DFT results

Task: estimate the rev-vdW-DF2 result for a two-dimensional (2D) nanosheet of AlCl3 (aluminum chloride) (R-3) (3 layers).
Answer: VBM depth below vacuum 8.1 eV

Task: estimate the PBEsol result for the (010) surface of Ni3Cu7 (C2/m) (5.3 Å film).
Answer: density of states N(E) averaged over approximately E_F ± 0.2 eV 1.109 states/eV per atom

Task: estimate the PBEsol result for a (010) slab of hafnium titanium nitride HfTi2N2 (Immm) (6.1 Å film).
Answer: density of states N(E) averaged over approximately E_F ± 0.2 eV 0.511 states/eV per atom

Q: What does PBEsol+DMFT give for a neutral Sr vacancy in SrCu3O4 (Cmmm) (32-atom cell)?
A: The largest local d moment surviving at long times in the paramagnet is 0.609 μB and the max. d-shell μ_inst is 0.917 μB.

Q: What does r2SCAN give for a neutral Pd vacancy in lanthanum palladium sulfide LaPd3S4 (Pm-3n) (32-atom cell)?
A: The average outward breathing displacement of the defect's nearest neighbours is 0.075 Å and the largest atomic shift in the host crystal is 0.077 Å.

Task: estimate the r2SCAN result for a neutral Si vacancy in magnesium palladium silicide Mg2Pd3Si (R-3m) (24-atom cell).
Answer: average outward breathing displacement of the defect's nearest neighbours 0.016 Å and largest atomic shift in the host crystal 0.057 Å

Q: What does WC give for a (100) film of Co3Ga (about 7 Å thick, with Sn for the outermost Ga)?
A: The work function is 4.4 eV.

Q: What does HSE06 give for scheelite-type zirconium silicate?
A: The lattice parameter a is 4.730 Å and the lattice constant c is 10.49 Å.
In experiments on ZrSiO4 (I41/a), a = 4.738, c = 10.506 Å.

Q: What does rSCAN give for Cu at the Pt position in intermetallic PtAg3 (Pm-3m) (1 in 8)?
A: The density of states N(E) averaged over approximately E_F ± 0.4 eV is 0.263 states/eV per atom.

Q: What does GAM give for Ta at the Nb position in yttrium niobium silicide YNbSi (P4/nmm) (1 in 8) (remark: doubtful: it includes the strain energy of another functional's geometry)?
A: The energy of substitution is 0.1 eV.

Q: What does WC give for intermetallic Hf3Cu (P4/mmm)?
A: The density of states N(E) averaged over approximately E_F ± 0.2 eV is 0.860 states/eV per atom and the ⟨v_F⟩ is 2.671 10⁵ m/s.

Task: estimate the LDA result for a neutral Br vacancy in Ca3SbBr3 (Pm-3m) (28-atom cell, from the pure elements) (remark: doubtful: it includes the strain energy of another functional's geometry).
Answer: E_f 4.8 eV

Q: What does PBEsol give for a film, in (110) orientation, of intermetallic La2Sc (about 10 Å thick, with Ag for the outermost La)?
A: The avg. NN distance r_NN is 2.905 Å, the thickness t measured between outermost atomic centres is 6.763 Å and the nearest-neighbour separation between a substitutional atom and the host film is 2.712 Å.

Q: What does HSE06 give for a (110) slab of intermetallic IrRhCoAl3 (P4mm) (4.2 Å film)?
A: The spin polarization ratio near the Fermi energy is -12.56 % and the largest atomic spin magnetic moment is 1.768 μB.

Task: estimate the r2SCAN result for Te substituting for Sb in GaAlSb2 (C222) (16.7% Te).
Answer: density of states N(E) averaged over approximately E_F ± 0.4 eV 0.339 states/eV per atom

Task: estimate the HSE06 result for a (100) slab of scandium manganese germanide Sc2MnGe2 (P4/mbm) (9.8 Å film) (remark: not the ground state).
Answer: net magnetization 0.9 μB per atom

Task: estimate the PBEsol+SOC result for the (110) surface of Ir4Co (I4/m) (8.4 Å film).
Answer: density of states N(E) averaged over approximately E_F ± 0.2 eV 1.374 states/eV per atom, largest atomic spin magnetic moment 1.180 μB and magnitude of the largest atomic orbital magnetic moment 0.032 μB

Q: What does vdW-DF-cx give for the cesium rubidium palladium selenide CsRbPdSe2 (Imm2) (remark: doubtful: it includes the strain energy of another functional's geometry)?
A: The formation energy from the elements is -0.9 eV/atom.

Task: estimate the r2SCAN result for a (110) slab of B2 ScZn (7.0 Å film).
Answer: surface energy γ 1.4 J m⁻²

Task: estimate the PBEsol result for the iron aluminum silicide Fe5Al2Si (Fmmm).
Answer: largest atomic spin magnetic moment 2.104 μB

Task: estimate the r2SCAN result for P at the O position (site 2 of 2) in magnesium bismuth oxide MgBi2O6 (P4_2/mnm) (1 in 24).
Answer: lattice parameter a 4.964 Å, lattice constant c 10.36 Å, average distance from the dopant site to its 3 nearest neighbors 1.492 Å and volume change per atom 11.51 %

Q: What does PBEsol give for intermetallic TiBi4 (C2/c) (remark: doubtful: it relaxed to a cell whose proportions differ from the given one's by over 8%)?
A: The density of states N(E) averaged over approximately E_F ± 0.2 eV is 0.654 states/eV per atom.

Task: estimate the LDA result for N at the O position in calcium magnesium oxide Ca6Mg2O (Fm-3m) (1 in 4) (remark: doubtful: it includes the strain energy of another functional's geometry).
Answer: energy of substitution 2.8 eV

Task: estimate the HSE06 result for a (100) slab of In2AlNP2 (Imm2) (9.4 Å film).
Answer: calculated E_gap 1.5 eV

Q: What does r2SCAN+rVV10 give for the (10-10) surface of CdCo2F6 (P-31m) (17.9 Å film) (remark: doubtful: the cells may be in different spin or electronic states, so their differences needn't come from the stated change)?
A: The conduction band minimum below the vacuum level is 3.9 eV.

Q: What does PBEsol give for the (100) surface of NpNi2Ge2 (I4/mmm) (4.0 Å film) (remark: not the ground state)?
A: The net magnetization is 0.8 μB per atom.

Task: estimate the rev-vdW-DF2 result for a two-dimensional (2D) nanosheet of SiAsS (P-1) (1 layer).
Answer: orientationally averaged effective hole mass (harmonic average) 0.875 m₀

Task: estimate the AM05 result for S at the C position (next to 2 Hf, 3 Ta and 1 V) in hafnium tantalum vanadium carbide HfTa4VC4 (P2/m) (1 in 16) (remark: doubtful: it includes the strain energy of another functional's geometry).
Answer: energy of substitution 1.2 eV

Q: What does MEAM (force field) give for a (100) slab of intermetallic TiCo3 (I4/mmm) (5.3 Å film)?
A: The surface energy γ is 2.7 J m⁻².

Q: What does r2SCAN+D3(BJ) give for C14N2H6SeS (P1)?
A: The m_e* is 0.44 m₀.

Task: estimate the r2SCAN result for AlB2-type BaGa2.
Answer: lattice parameter a 4.411 Å, lattice constant c 5.137 Å, density ρ 5.309 g/cm3, avg. NN distance r_NN 2.904 Å and shortest interatomic contact 2.547 Å
As measured, BaGa2 (P6/mmm) has a = 4.432, c = 5.064 Å (AlB2 type).

Q: What does r2SCAN+SOC give for a (110) slab of Hf3Nb2C3N2 (I4/mmm) (9.0 Å film)?
A: The density of states N(E) averaged over approximately E_F ± 0.2 eV is 0.270 states/eV per atom.